Compound, Symmetry, Case, Method, Remark, Result, expt.
Mn5C2, C2/c, -, hybrid DFT (HSE06), -, density of states within about 0.4 eV of the Fermi level 0.692 states/eV per atom, -
Al3InPAs3, Pmm2, -, DFT-PBEsol, -, formation energy -0.4 eV/atom, -
Ga2Sc2YN5, R3m, -, PET-OMAD-S (machine-learned potential), -, elastic constant C44 70.53 GPa; Poisson's ratio (Hill average) 0.320; longitudinal speed of sound in a polycrystal 7.169 km/s; transverse speed of sound in a polycrystal 3.690 km/s; elastic Debye temperature 552.4 K, -
Ca2MnCrF10, P-1, at 6 GPa, HSE03, -, largest spin moment on one atom 3.739 μB, -
FeRu2Co, P4/mmm, -, DFT (LDA), doubtful, magnetic moment 0.0 μB/atom, -
CdMgCa2Sr2P4, Cm, +2% uniaxial strain along [100], DFT (r2SCAN), -, longest distance from Sr to its first shell of neighbours 3.254 Å; mean transverse strain -0.704 %, -
carborundum, P3m1, +2% uniaxial strain along [1-100], DFT-PBEsol, -, onset of strong absorption (10 per μm) 4.477 eV; reflectance at 589 nm 23.14 %; refractive index at 589 nm 2.854; extinction coefficient at 589 nm 0.000; refractive index at 193 nm 4.067; extinction coefficient at 193 nm 2.310, "unstrained SiC (hexagonal, P63mc): refractive index = 2.7 (visible light)"
Ti2LaBaN5, P4/mmm, +1.5% uniaxial strain along [001], DFT (r2SCAN), -, "density of states within about 0.2 eV of the Fermi level 0.570 states/eV per atom; energy relative to the unstrained cell 1.820 meV/atom; uniaxial stress, positive in tension 2.877 GPa", -
Rh3Ir, Pm-3m, -, hybrid DFT (HSE06), -, density of states within about 0.2 eV of the Fermi level 0.759 states/eV per atom; mean Fermi velocity 7.676 10⁵ m/s, -
Li3Ni2Au4, C2/m, -, DFT-PBEsol, -, density 12.21 g/cm³; mean distance to the nearest neighbour 2.558 Å; lattice constant a 11.38 Å; lattice constant b 3.913 Å; lattice constant c 5.949 Å; β of the conventional cell 108.1 °, -
C3H5N9, P-1, at 4.5 GPa, PET-MAD-S 1.6+D3(BJ) (machine-learned potential), -, volume 8 Å³/atom, "C3H5N9 (P-1) at ambient pressure: volume = 9.92 Å³/atom (150 K, diffraction)"
CaIr2In7, I4/mmm, -, rev-vdW-DF2, -, computed band gap 0.0 eV, -
K3SbO4, P-43n, -4.5% biaxial strain in the (001) plane, hybrid DFT (HSE06), -, density 3.208 g/cm³; mean distance to the nearest neighbour 2.143 Å; shortest distance from K to its first shell of neighbours 2.575 Å; longest distance from K to its first shell of neighbours 2.723 Å; strain normal to the (001) plane 2.695 %, -
Ni2PdSn, Ama2, at 4 GPa, hybrid DFT (HSE06), -, volume 13 Å³/atom, -
Sc5Ge3, P63/mcm, +1.5% biaxial strain in the (0001) plane, DFT-PBEsol, -, "energy relative to the unstrained cell 6.529 meV/atom; mean in-plane stress, positive in tension 3.454 GPa", -
YSe, Fm-3m, on the lattice of YS, DFT-PBEsol, -, density of states within about 0.2 eV of the Fermi level 0.415 states/eV per atom; mean Fermi velocity 9.747 10⁵ m/s; shear modulus (Hill average) 51.30 GPa; Young's modulus (Hill average) 137.8 GPa; elastic constant C11 376.0 GPa; elastic constant C12 31.44 GPa, -